Simulation summary

KHCl2 (space group I4/mcm) by SevenNet-0 (machine-learned potential) (remark: without LO-TO splitting) → highest zone-center phonon 813 cm-1
KB3S5 (space group P1), +2.4% [010] uniaxial strain by MACE-MPA-0 (machine-learned potential) (remark: without LO-TO splitting) → highest zone-center phonon 844 cm-1
CuPdSrGe2 (space group I-4m2) by DFT-PBEsol (remark: without LO-TO splitting) → highest zone-center phonon 214 cm-1
Zr3SeTe5 (space group P3m1), (0001) plane strained biaxially by +0.8% by r²SCAN+D3(BJ) (remark: without LO-TO splitting) → highest zone-center phonon 230 cm-1
Au2AgTeSe3I (space group Cm), -1.5% [001] uniaxial strain by DFT-PBEsol (remark: without LO-TO splitting) → highest zone-center phonon 213 cm-1
Cr2Ni (space group Fmmm), on the lattice of Nb2Ni by DFT-r2SCAN (remark: without LO-TO splitting) → highest zone-center phonon 154 cm-1
AlAu2Zr (space group P63/mmc) by PET-OMat-S (machine-learned potential) (remark: without LO-TO splitting) → highest zone-center phonon 266 cm-1
cubic HgTe (space group F-43m) by DFT-PBEsol (remark: without LO-TO splitting) → highest zone-center phonon 109 cm-1 [lab value: HgTe (zinc blende, F-43m): highest zone-centre phonon 116 cm⁻¹ (film, 1.5 K, resonant Raman scattering)]
Pb4MgSSe4 (space group R3m) by PET-OMAD-S (machine-learned potential) (remark: without LO-TO splitting) → highest zone-center phonon 277 cm-1
ordered Mn2Ga0.5Al0.5 (space group Cmmm), (001) plane strained biaxially by -3.6% by DFT-PBEsol (remark: without LO-TO splitting) → highest zone-center phonon 424 cm-1
NiAu (space group P4/nmm) by HSEsol (remark: doubtful: the cell isn't fully relaxed; without LO-TO splitting) → highest zone-center phonon 246 cm-1
Sn2GePb5 (space group Cmm2) by PET-OMAD-S (machine-learned potential) (remark: without LO-TO splitting) → highest zone-center phonon 183 cm-1
ordered BeSn0.5Ge0.5As2 (space group I-4), (001) plane strained biaxially by +2% by DFT-PBEsol (remark: without LO-TO splitting) → highest zone-center phonon 535 cm-1
V2CaBa2O8 (space group R-3m) by PET-OMat-S+D3(BJ) (machine-learned potential) (remark: without LO-TO splitting) → highest zone-center phonon 918 cm-1
ordered In0.25Ga0.75P0.75As0.25 (space group R3m), (0001) plane strained biaxially by -0.5% by CHGNet 0.3.0+D3(BJ) (machine-learned potential) (remark: without LO-TO splitting) → highest zone-center phonon 244 cm-1
Al2ZnPdSr (space group I4mm) by HSEsol (remark: without LO-TO splitting) → highest zone-center phonon 277 cm-1